PBEsol predicts that Ga$_{2}$AlP$_{3}$ (I-4m2) (using the Ga$_{2}$AlAs$_{3}$ cell parameters) has an average electron effective mass of 0.09 m₀.
PBE predicts that WCu (R-3m) (-2.25% (0001) biaxial strain) has a mean atomic volume of 14.0 Å^3/atom.
PW91 gives Co$_{2}$AgCu$_{2}$ (R-3m) (-1.2% (0001) biaxial strain) a density of states within about 0.2 eV of the Fermi energy of 0.525 states/eV per atom, a DOS spin polarization near E$_{F}$ of -44.08 % and a maximum atom-resolved spin moment of 1.676 μB.
PBE gives anatase (titanium dioxide) (+3% (001) biaxial strain) a mean atomic volume of 11.9 Å^3/atom. When unstrained TiO2 (I41/amd) is measured, the volume is 11.36 Å³/atom (diffraction).
PBEsol predicts that KLaTi$_{2}$O$_{6}$ (P4/mmm) has an energy relative to the ordered Pmm2 structure of 20.26 meV/atom.
PET-OMat-S (machine-learned potential) gives C54 titanium digermanide a mean atomic volume of 16.2 Å^3/atom. As measured, it has a volume of 15.97 Å³/atom (diffraction).
PBEsol gives TlBi (P4/mmm) a mean atomic volume of 29.8 Å^3/atom.
PBE+D3(BJ) gives WMo3S8 (Imm2) (+2.4% biaxial strain in the (010) plane, other dimensions held) a reciprocal of the direction-averaged inverse hole effective mass of 0.635 m₀, a strain energy E$_{s}$ of 17.00 meV/atom and an average in-plane stress (tensile positive) of 6.424 GPa.
PBE predicts that MnFe$_{2}$Pt$_{3}$Ni$_{6}$ (Pmm2) (applied [001]–[100] shear of +1.5%) has a magnetization M of 1.21 Bohr magnetons per atom.
LAK predicts that Co2RuAl (Fm-3m) has a density of states within about 0.2 eV of the Fermi energy of 0.211 states/eV per atom, a mean magnitude of the group velocity on the Fermi surface of 8.765 10⁵ m/s, a DOS spin polarization near E$_{F}$ of 52.08 % and a maximum atom-resolved spin moment of 1.742 μB.
LDA gives TiTa$_{2}$NbN$_{4}$ (P2/m) (using the ZrTa$_{2}$NbN$_{4}$ cell parameters) a density of states within about 0.2 eV of the Fermi energy of 0.468 states/eV per atom.
HSE06@PBE gives 2H-WSSe (+2% (0001) biaxial strain, out-of-plane dimension fixed) a calculated electronic band gap of 1.25 eV. When WSSe (P3m1) is measured, the optical gap is 1.84 eV (film, 1 layer, photoluminescence band centre).
r²SCAN gives TiCoNiAg (P4mm) a calculated electronic band gap of 0.00 eV.
PBE gives K$_{2}$PbSnICl$_{5}$ (Pmmm) an average electron effective mass of 0.26 m₀.
PBEsol gives Mg$_{2}$AuAgZn$_{2}$ (P-6m2) a density of states within about 0.2 eV of the Fermi energy of 0.281 states/eV per atom.
PBEsol0 predicts that ScAlIn$_{2}$O$_{6}$ (R3) (-4.5% uniaxial strain parallel to [0001]) has a calculated min. direct gap of 4.845 eV.